First-principles data

| crystal | method | unit-cell edge length a [Å] | expt. |
|---|---|---|---|
| perovskite potassium trifluorozincate | LDA | 3.973 | a = 4.056 Å |